Task: estimate the r2SCAN result for BiRu4P (P4mm).
Answer: crystallographic density D_x 11.17 g/cm3, average distance from each atom to its closest neighbor 2.387 Å, unit-cell parameter a 3.866 Å, length of lattice vector c 6.410 Å and average Bi-site bond length (9 nearest neighbors) 2.806 Å

Q: What does PBE+D3(BJ) give for Au4Ge3 (R-3m)?
A: The crystallographic density D_x is 12.89 g/cm3, the average distance from each atom to its closest neighbor is 2.570 Å, the unit-cell parameter a is 3.151 Å, the length of lattice vector c is 45.20 Å and the average distance from the Ge site to its first coordination shell is 2.647 Å.

Task: estimate the PBE result for TiSnPb2O6 (P4/mmm).
Answer: crystallographic density D_x 8.506 g/cm3, average distance from each atom to its closest neighbor 2.164 Å, unit-cell parameter a 5.707 Å, length of lattice vector c 4.058 Å and average Sn-site bond length (6 nearest neighbors) 2.053 Å

Task: estimate the PBEsol result for TiMg2SiO6 (R3).
Answer: crystallographic density D_x 3.861 g/cm3, average distance from each atom to its closest neighbor 1.858 Å, unit-cell parameter a 4.922 Å, length of lattice vector c 13.56 Å and average Si-site bond length (6 nearest neighbors) 1.812 Å

Q: What does PBE give for CoBaCO2 (P4/mmm)?
A: The crystallographic density D_x is 6.133 g/cm3, the average distance from each atom to its closest neighbor is 2.129 Å, the unit-cell parameter a is 4.240 Å, the length of lattice vector c is 3.619 Å and the average Ba-site bond length (12 nearest neighbors) is 2.857 Å.

Q: What does PBE give for ScLa3O4Cl4 (I4mm)?
A: The crystallographic density D_x is 4.831 g/cm3, the average distance from each atom to its closest neighbor is 2.511 Å, the unit-cell parameter a is 5.683 Å, the length of lattice vector c is 14.21 Å and the average Sc-site bond length (4 nearest neighbors) is 2.083 Å.

Q: What does r2SCAN+rVV10 give for Sn4C3Ge (R3m)?
A: The crystallographic density D_x is 6.510 g/cm3, the average distance from each atom to its closest neighbor is 2.237 Å, the unit-cell parameter a is 3.710 Å, the length of lattice vector c is 37.46 Å and the average distance from the Sn site to its first coordination shell is 2.232 Å.

Q: What does PBEsol give for GaCrCo2 (Fm-3m)?
A: The crystallographic density D_x is 8.856 g/cm3, the average distance from each atom to its closest neighbor is 2.443 Å, the unit-cell parameter a is 5.643 Å and the average Cr-site bond length (8 nearest neighbors) is 2.443 Å.
In experiments on it, a = 5.805 Å.

Task: estimate the PBEsol result for MoBaO3 (Cmcm).
Answer: crystallographic density D_x 6.839 g/cm3, average distance from each atom to its closest neighbor 2.147 Å, unit-cell parameter a 3.276 Å, unit-cell edge length b 10.82 Å, length of lattice vector c 7.710 Å and average Ba-site bond length (8 nearest neighbors) 2.739 Å
As measured, MoBaO3 (cubic perovskite, Pm-3m) has a density of 7.08 g/cm³ (theoretical density).

Task: estimate the r2SCAN result for HfV3O8 (C222).
Answer: crystallographic density D_x 5.519 g/cm3, average distance from each atom to its closest neighbor 1.919 Å, unit-cell parameter a 5.375 Å, unit-cell edge length b 9.581 Å, length of lattice vector c 5.366 Å and average V-site bond length (6 nearest neighbors) 1.928 Å

Task: estimate the PBEsol result for PtSnRb4Br12 (P-3m1).
Answer: crystallographic density D_x 4.336 g/cm3, average distance from each atom to its closest neighbor 2.766 Å, unit-cell parameter a 7.356 Å, length of lattice vector c 13.20 Å and average Sn-site bond length (6 nearest neighbors) 2.615 Å

Q: What does PBEsol give for Nb?
A: The crystallographic density D_x is 8.820 g/cm3, the average distance from each atom to its closest neighbor is 2.832 Å, the unit-cell parameter a is 3.271 Å and the average Nb-site bond length (8 nearest neighbors) is 2.832 Å.
In the lab, it shows a density of 8.57 g/cm³ (at STP) and a = 3.3 Å (bcc, 273 K).

Q: What does PBEsol give for cubic ReO3 (Pm-3m) (initial space group R-3c)?
A: The crystallographic density D_x is 7.413 g/cm3, the average distance from each atom to its closest neighbor is 1.872 Å, the unit-cell parameter a is 3.744 Å and the min. NN distance for Re is 1.872 Å.
Measurements on it find a density of 7.38 g/cm³ (D0_9) and a = 3.734 Å (simple cubic).

Q: What does r2SCAN+D3(BJ) give for GaAgSeTe (R3m)?
A: The crystallographic density D_x is 6.296 g/cm3, the average distance from each atom to its closest neighbor is 2.554 Å, the unit-cell parameter a is 3.719 Å, the length of lattice vector c is 25.38 Å and the average Ag-site bond length (4 nearest neighbors) is 2.712 Å.

Q: What does PBE+D3(BJ) give for CdAl2SnO6 (P-3m1)?
A: The crystallographic density D_x is 5.396 g/cm3, the average distance from each atom to its closest neighbor is 1.924 Å, the unit-cell parameter a is 3.188 Å, the length of lattice vector c is 13.32 Å and the average Cd-site bond length (6 nearest neighbors) is 2.279 Å.

Q: What does LDA give for AgInO (Cmme)?
A: The crystallographic density D_x is 7.705 g/cm3, the average distance from each atom to its closest neighbor is 2.130 Å, the unit-cell parameter a is 6.720 Å, the unit-cell edge length b is 8.641 Å, the length of lattice vector c is 3.543 Å and the average Ag-site bond length (2 nearest neighbors) is 2.081 Å.

Q: What does PBE give for Al3Pt3BC (Amm2)?
A: The crystallographic density D_x is 9.575 g/cm3, the average distance from each atom to its closest neighbor is 2.162 Å, the unit-cell parameter a is 2.800 Å, the unit-cell edge length b is 7.039 Å, the length of lattice vector c is 12.13 Å and the average Al-site bond length (2 nearest neighbors) is 2.244 Å.

Task: estimate the PBEsol result for ordered Ga0.4In0.6P (Imm2).
Answer: crystallographic density D_x 4.583 g/cm3, average distance from each atom to its closest neighbor 2.415 Å, unit-cell parameter a 4.022 Å, unit-cell edge length b 20.12 Å, length of lattice vector c 5.718 Å and average In-site bond length (4 nearest neighbors) 2.533 Å

Q: What does PBEsol give for ordered Sc0.5Ga0.5N (P3m1)?
A: The crystallographic density D_x is 4.633 g/cm3, the average distance from each atom to its closest neighbor is 1.984 Å, the unit-cell parameter a is 3.359 Å, the length of lattice vector c is 5.235 Å and the average Sc-site bond length (4 nearest neighbors) is 2.060 Å.

Q: What does PBEsol give for ceria (CeO2) (Fm-3m) (-1% biaxial strain in the (001) plane)?
A: The crystallographic density D_x is 7.370 g/cm3, the average distance from each atom to its closest neighbor is 2.327 Å, the distance from oxygen to the closest atom in its first coordination shell is 2.327 Å, the maximum first-shell bond length around oxygen is 2.327 Å and the strain component in the direction normal to (001) is 0.634 %.
As measured, unstrained CeO2 (fluorite, Fm-3m) has a density of 7.216 g/cm³ (299 K, X-ray density).

Task: estimate the PBEsol result for Al2YN3 (P-3m1).
Answer: crystallographic density D_x 4.980 g/cm3, average distance from each atom to its closest neighbor 2.138 Å, unit-cell parameter a 3.081 Å, length of lattice vector c 7.497 Å and average Al-site bond length (6 nearest neighbors) 2.110 Å

Q: What does PBE give for SnNb3 (Pm-3m)?
A: The crystallographic density D_x is 8.774 g/cm3, the average distance from each atom to its closest neighbor is 2.985 Å, the unit-cell parameter a is 4.221 Å and the average Nb-site bond length (12 nearest neighbors) is 2.985 Å.
In the lab, SnNb3 (Cr3Si type, Pm-3n) shows a density of 8.95 g/cm³.

Task: estimate the PBEsol result for LiC (Fm-3m).
Answer: crystallographic density D_x 1.694 g/cm3, average distance from each atom to its closest neighbor 2.102 Å, unit-cell parameter a 4.204 Å and min. NN distance for Li 2.102 Å
In the lab, LiC (orthorhombic, Immm) shows a density of 1.31 g/cm³ (X-ray).

Task: estimate the PBEsol result for TiSiC2 (P63mc).
Answer: crystallographic density D_x 3.587 g/cm3, average distance from each atom to its closest neighbor 1.928 Å, unit-cell parameter a 3.169 Å, length of lattice vector c 10.64 Å and average Ti-site bond length (4 nearest neighbors) 2.009 Å

Task: estimate the PBE result for AlN (P-6m2).
Answer: crystallographic density D_x 3.778 g/cm3, average distance from each atom to its closest neighbor 2.086 Å, unit-cell parameter a 2.838 Å, length of lattice vector c 2.583 Å and min. NN distance for Al 2.086 Å
When AlN (P63mc) is measured, the density is 3.2 g/cm³ (theoretical density).

Q: What does PBE+D3(BJ) give for SbNbAs2I2 (P-6m2)?
A: The crystallographic density D_x is 6.102 g/cm3, the average distance from each atom to its closest neighbor is 2.884 Å, the unit-cell parameter a is 3.889 Å, the length of lattice vector c is 12.85 Å and the average I-site bond length (3 nearest neighbors) is 3.190 Å.

Task: estimate the PBEsol result for dolomite CaMgC2O6 (R-3).
Answer: crystallographic density D_x 2.882 g/cm3, average distance from each atom to its closest neighbor 1.480 Å, unit-cell parameter a 4.818 Å, length of lattice vector c 15.85 Å and average Mg-site bond length (6 nearest neighbors) 2.080 Å
In experiments on CaMgC2O6 (R-3), the density is 2.872 g/cm³ (dolomite, given as specific gravity) and a = 4.808, c = 16.01 Å (dolomite, hexagonal axes).

Q: What does r2SCAN give for GaIn5As6 (P31m)?
A: The crystallographic density D_x is 5.512 g/cm3, the average distance from each atom to its closest neighbor is 2.564 Å, the unit-cell parameter a is 7.372 Å, the length of lattice vector c is 6.998 Å and the average As-site bond length (4 nearest neighbors) is 2.614 Å.

Task: estimate the PBEsol result for CrGa4 (Im-3m).
Answer: crystallographic density D_x 6.287 g/cm3, average distance from each atom to its closest neighbor 2.421 Å, unit-cell parameter a 5.591 Å and average Cr-site bond length (8 nearest neighbors) 2.421 Å
In the lab, it shows a = 5.64 Å (PtHg4 type).

Task: estimate the PBEsol result for NiCo4Ge10 (I4/mmm).
Answer: crystallographic density D_x 7.727 g/cm3, average distance from each atom to its closest neighbor 2.414 Å, unit-cell parameter a 3.960 Å, length of lattice vector c 27.98 Å and average Ge-site bond length (4 nearest neighbors) 2.424 Å

Q: What does PBE give for NbW4C5 (I4/mmm)?
A: The crystallographic density D_x is 13.84 g/cm3, the average distance from each atom to its closest neighbor is 2.172 Å, the unit-cell parameter a is 3.111 Å, the length of lattice vector c is 22.04 Å and the average W-site bond length (6 nearest neighbors) is 2.200 Å.

Q: What does PBE give for BeCdSSe (P3m1)?
A: The crystallographic density D_x is 4.506 g/cm3, the average distance from each atom to its closest neighbor is 2.309 Å, the unit-cell parameter a is 3.854 Å, the length of lattice vector c is 6.661 Å and the average Be-site bond length (4 nearest neighbors) is 2.280 Å.